{"compound": "CGeSi6", "space_group": "Cm", "method": "HISS", "remark": "doubtful", "calculated minimum direct energy gap [eV]": 0.762}
{"compound": "GePTe3", "space_group": "R-3", "system": "+1.5% biaxial strain in the (0001) plane", "method": "rVV10", "remark": "without LO-TO splitting", "highest phonon wavenumber at q = 0 (without LO–TO splitting) [cm-1]": 265}
{"compound": "Cs2OsO2F4", "space_group": "C2/m", "method": "PBEsol", "volume [Å^3/atom]": 18.6}
{"compound": "RbIrF6", "space_group": "R-3m", "method": "HSE06", "volume [Å^3/atom]": 17.4}
{"compound": "CsScGeBr6", "space_group": "P312", "system": "+3% shear strain between [11-20] and [0001]", "method": "HSE06", "calculated band-gap energy [eV]": 3.90}
{"compound": "GaAl2As3", "space_group": "I-4m2", "system": "+2.4% biaxial strain in the (110) plane", "method": "r2SCAN", "a [angstrom]": 4.020, "unit cell dimension c [angstrom]": 17.40, "crystallographic density Dx [g/cm3]": 4.120, "mean nearest-neighbour (NN) spacing [angstrom]": 2.477, "shortest Ga–neighbor distance in the first coordination shell [angstrom]": 2.480, "largest Ga–ligand distance in the first coordination shell [angstrom]": 2.480}
{"compound": "AuGeAs2", "space_group": "C2/m", "method": "r2SCAN", "shortest Au–neighbor distance in the first coordination shell [angstrom]": 2.552, "largest Au–ligand distance in the first coordination shell [angstrom]": 2.766}
{"compound": "VGeSi", "space_group": "I4mm", "method": "LDA", "remark": "without LO-TO splitting", "highest phonon wavenumber at q = 0 (without LO–TO splitting) [cm-1]": 342}
{"compound": "Ba2Sc2AsP", "space_group": "Imma", "method": "HSE03", "average DOS within approximately ±0.4 eV of the Fermi level [states/eV per atom]": 0.722}
{"compound": "SrCaMgS3", "space_group": "C2/c", "method": "r2SCAN+SOC", "remark": "doubtful", "electron effective mass [m0]": 0.44}
{"compound": "TaPt", "space_group": "R-3m", "method": "RPA@r2SCAN", "formation energy per atom [eV atom⁻¹]": -0.38}
{"compound": "PtB", "space_group": "P4/nmm", "method": "rSCAN", "calculated band-gap energy [eV]": 0.00}
{"compound": "HfPdCuSi2", "space_group": "I-4m2", "method": "PET-OMat-S (machine-learned potential)", "elastic constant C44 [GPa]": 66.85, "Hill-averaged Poisson ratio": 0.356, "polycrystalline P-wave velocity [km s⁻¹]": 4.970, "aggregate shear-wave velocity VS [km s⁻¹]": 2.352, "Debye temperature ΘD from the average sound velocity [K]": 319.4}
{"compound": "Ta2Ru3", "space_group": "Fmmm", "method": "PET-OMat-S (machine-learned potential)", "volume [Å^3/atom]": 15.9}
{"compound": "WMoSn", "space_group": "I4/mmm", "system": "+1% biaxial strain in the (001) plane, other dimensions held", "method": "r2SCAN", "average DOS within approximately ±0.2 eV of the Fermi level [states/eV per atom]": 0.319, "strain-induced change in total energy [meV atom⁻¹]": 4.851, "mean in-plane stress (negative in compression) [GPa]": 4.040}
{"compound": "V3W5", "space_group": "Im-3m", "system": "-0.75% biaxial strain in the (110) plane", "method": "PBEsol", "volume [Å^3/atom]": 14.5}
{"compound": "ScAuAg", "space_group": "I4mm", "method": "BLYP", "average DOS within approximately ±0.4 eV of the Fermi level [states/eV per atom]": 0.392}
{"compound": "ZrPt3S4Se4", "space_group": "P3m1", "method": "revTPSS", "remark": "doubtful: it includes the strain energy of another functional's geometry", "formation energy per atom [eV atom⁻¹]": -0.54}
{"compound": "Ag2InBSe4", "space_group": "I-4", "method": "r2SCAN+D3(BJ)", "formation energy per atom [eV atom⁻¹]": -0.31}
{"compound": "BaAu2GaGe", "space_group": "I-4m2", "system": "-2.25% biaxial strain in the (110) plane", "method": "SevenNet-0 (machine-learned potential)", "remark": "without LO-TO splitting", "highest phonon wavenumber at q = 0 (without LO–TO splitting) [cm-1]": 150}
{"compound": "ordered MgS0.5Se0.5", "space_group": "I41/amd", "system": "at 2 GPa", "method": "N12-SX", "calculated band-gap energy [eV]": 3.37}
{"compound": "ZnAu", "space_group": "R-3m", "system": "2 + 2 superlattice", "method": "r2SCAN", "basal-plane ρe-ph at 300 K [μΩ-cm]": 8.553, "e-ph resistivity at 300 K (I ∥ c) [μΩ-cm]": 11.45, "electron-phonon coupling constant λ": 0.525, "electron mean free path (EMFP) at 300 K [nm]": 10.79, "experimental value": "ZnAu (Pm-3m): resistivity 7.9 μΩ cm (298 K)"}
{"compound": "RbNa2SbO4", "space_group": "I-42m", "system": "+3% biaxial strain in the (001) plane", "method": "PBEsol", "volume [Å^3/atom]": 17.5}
{"compound": "MnVF6", "space_group": "R-3", "method": "MVS", "largest single-site spin moment (m_max) [μ_B]": 4.484}
{"compound": "Ta2CrFe", "space_group": "Fm-3m", "method": "r2SCAN", "volume [Å^3/atom]": 14.2}
{"compound": "CaSbN", "space_group": "P21/m", "method": "r2SCAN", "VRH shear modulus G [GPa]": 30.37, "VRH-averaged elastic modulus E [GPa]": 77.62, "Hill-averaged Poisson ratio": 0.278, "polycrystalline P-wave velocity [km s⁻¹]": 4.588, "aggregate shear-wave velocity VS [km s⁻¹]": 2.544, "Debye temperature ΘD from the average sound velocity [K]": 307.1}
{"compound": "MoMn2Al", "space_group": "Fm-3m", "method": "vdW-DF2", "min. optical phonon freq. at Γ (imag. as negative) [cm-1]": 173.4}
{"compound": "ordered Cd0.625Hg0.375S", "space_group": "P3m1", "system": "-2% biaxial strain in the (0001) plane", "method": "r2SCAN+D3(BJ)-ATM+SOC", "volume [Å^3/atom]": 24.7}
{"compound": "Ga3AsSb2", "space_group": "P-3m1", "method": "r2SCAN", "crystallographic density Dx [g/cm3]": 6.613, "mean nearest-neighbour (NN) spacing [angstrom]": 2.742, "a [angstrom]": 3.880, "unit cell dimension c [angstrom]": 10.16, "average of the 6 shortest interatomic distances from the Ga site [angstrom]": 2.813}
{"compound": "LaPtSi", "space_group": "I41md", "system": "-0.5% biaxial strain in the (001) plane", "method": "r2SCAN", "a [angstrom]": 4.259, "unit cell dimension c [angstrom]": 14.63, "crystallographic density Dx [g/cm3]": 9.059, "mean nearest-neighbour (NN) spacing [angstrom]": 2.694, "shortest La–neighbor distance in the first coordination shell [angstrom]": 3.191, "largest La–ligand distance in the first coordination shell [angstrom]": 3.273, "experimental value": "unstrained LaPtSi (I41md): a = 4.25, c = 14.525 Å (polycrystal, powder XRD)"}
{"compound": "In2GeBi2", "space_group": "C2/m", "system": "on the lattice of In2SnBi2", "method": "LDA", "remark": "doubtful", "average DOS within approximately ±0.2 eV of the Fermi level [states/eV per atom]": 0.382}
{"compound": "ordered Sn0.5Ge0.5", "space_group": "P-6m2", "method": "PBEsol", "average DOS within approximately ±0.2 eV of the Fermi level [states/eV per atom]": 0.051}